Calculated properties

When Rh3Zn2Sb (P-3m1) is calculated with PET-MAD-S 1.6 (machine-learned potential), the K0 is 166 GPa.
We ran DFT (PBEsol) on TiPdS2 (P-6m2) and found that its K0 is 103 GPa.
When LaPtAl (C2/m) (on the lattice of LaNiAl) is calculated with DFT (r2SCAN), the K0 is 122 GPa.
We ran PET-OMAD-S (machine-learned potential) on B5P2As2Sb (R3m, no. 160) and found that its K0 is 136 GPa.
We ran DFT (r2SCAN) on Sr2HfS4 (Pbam, no. 55) and found that its K0 is 58 GPa.
When MoPd3Si5 (P3m1, no. 156) is calculated with PET-OMat-S (machine-learned potential), the K0 is 129 GPa.
When CdTiSeO6 (P-31c) is calculated with DFT (PBEsol), the K0 is 131 GPa.
When gold monosulfide (P21/c, no. 14) is calculated with r²SCAN+D3(BJ), the K0 is 57 GPa.
When Ge2C (C2221, no. 20) is calculated with DFT (PBEsol), the K0 is 111 GPa.
We ran Stillinger-Weber (force field) on Hg6S5Se (C222, no. 21) and found that its K0 is 65 GPa.
We ran PBEsol+D3 on CuSbN2 (I-42d) and found that its K0 is 138 GPa.
We ran SevenNet-0 (machine-learned potential) on Zn6Te5Se (C2/m) and found that its K0 is 54 GPa.
When Ta2W3Al2 (R-3m) is calculated with DFT (r2SCAN), the K0 is 215 GPa.
We ran DFT (r2SCAN) on Sc5RuAg4 (P4/mmm) and found that its K0 is 99 GPa.
When Hg6TeS5 (P31m, no. 157) is calculated with DFT (LDA), the K0 is 66 GPa.
We ran PET-OMat-S+D3(BJ) (machine-learned potential) on Ti3PtS8 (R-3m) and found that its K0 is 34 GPa.
When Y4LaSb5 (I4/m, no. 87) is calculated with MACE-MPA-0 (machine-learned potential), the K0 is 56 GPa.
We ran SevenNet-l3i5 (machine-learned potential) on TaCr2Mo8 (C2/m, no. 12) and found that its K0 is 248 GPa.
When RbLuTe2 (P63/mmc) is calculated with DFT (PBEsol), the K0 is 31 GPa.
We ran SevenNet-l3i5 (machine-learned potential) on Pb7S5Se2 (R-3m, no. 166) and found that its K0 is 51 GPa.
We ran PET-OMat-S (machine-learned potential) on SrPdP6 (C2/m, no. 12) and found that its K0 is 39 GPa.
We ran PET-OMat-S (machine-learned potential) on TiRu4Ge3 (I4/mmm) and found that its K0 is 211 GPa.
Experimentally, MnTe (F-43m) has a bulk modulus of 37 GPa (film, from Brillouin-scattering elastic constants). We ran DFT (LDA) on manganese monotelluride (P63/mmc, no. 194) (remark: not the ground state) and found that its K0 is 52 GPa.
We ran PET-OMAD-S (machine-learned potential) on BaPdSiGe2 (I4mm, no. 107) and found that its K0 is 77 GPa.